| Formula | Space group | System | Theory | Atomic volume [Å³/atom] | observed |
|---|---|---|---|---|---|
| HfSeS₄ | P1̄, #2 | - | HSE06+D3(BJ) | 21 | - |
| InBiTe₂ | R3̄m, #166 | - | HSE12 | 34 | - |
| ZrVBr₆ | P3̄1m, #162 | - | PET-OMat-S+D3(BJ) (machine-learned potential) | 29 | - |
| ordered CrTe₁.₅Se₀.₅ | P2₁, #4 | - | HSE06 | 24 | - |
| ZrTe2 | R-3m | +0.5% biaxial strain in the (0001) plane | r²SCAN+rVV10 | 32 | - |
| Zn₄AsPN₆ | Cm, #8 | - | MACE-MPA-0 (machine-learned potential) | 11 | - |
| Ti₃Pt | Pm3̄n, #223 | -2% equibiaxial strain in (111) | HSEsol+SOC | 15 | unstrained Ti3Pt (Pm-3n): volume 15.91 Å³/atom (diffraction) |
| In₂BiPO₈ | Immm, #71 | - | vdW-DF2 | 13 | - |
| PtFe₂ | Fm3̄m, #225 | - | SCAN | 16 | - |
| CsRbH₄N₂ | Pm, #6 | -3% equibiaxial strain in (001) | PET-MAD-S 1.6+D3(BJ) (machine-learned potential) | 15 | - |
| Mg2Zn2STe2Se | Pm | - | GGA-PBEsol | 26 | - |
| CaPtGeSi₂ | I4mm, #107 | - | LDA | 18 | - |
| IrRhPt10 | I4/mmm | at 4.5 GPa | r²SCAN | 15 | - |
| HfTiCu4Al2 | P-6m2 | - | r²SCAN | 14 | - |
| Ba₂ZrSnO₆ | Fm3̄m, #225 | - | GGA-PBEsol | 14 | - |
| MgYCu₄ | F4̄3m, #216 | - | LDA | 14 | - |
| Li₂PtSn | F4̄3m, #216 | - | GGA-PBEsol | 15 | - |
| ordered GaP₀.₂As₀.₈ | I4̄m2, #119 | - | rev-vdW-DF2 | 23 | - |
| MgZn₂Se₃ | I4̄m2, #119 | -2% equibiaxial strain in (001) | GGA-PBEsol | 23 | - |
| BiSb₃Te₄S₂ | Pm, #6 | - | r²SCAN+D3(BJ) | 30 | - |
| MgCu₄In | F4̄3m, #216 | - | PET-OMAD-S (machine-learned potential) | 14 | - |
| K₆Cd₃O | C2/m, #12 | - | HSE03 | 41 | - |
| Ba₂Sr₃Pd | Immm, #71 | -1.6% equibiaxial strain in (001) | r²SCAN | 50 | - |
| Ta₂AgAl | I4/mmm, #139 | - | SCAN | 17 | - |